HSE predicts that Ag1 Cu2 Sn4 [R-3m] (remark: without LO-TO splitting) has a highest optical phonon frequency at Γ of 168 cm⁻¹. GGA-PBEsol predicts that palmierite-type Ba3P2O8 (remark: without LO-TO splitting) has a highest optical phonon frequency at Γ of 1021 cm⁻¹. In experiments on it, the highest zone-centre phonon is 1043 cm⁻¹ (powder, Raman).